Calculated properties

At the GGA-PBE level, GaInS₃ (Cm, #8) shows a calculated minimum direct band gap of 1.023 eV. Experiment gives GaInS3 (P61) a band gap of 2.73 eV (imaging spectroscopic ellipsometry).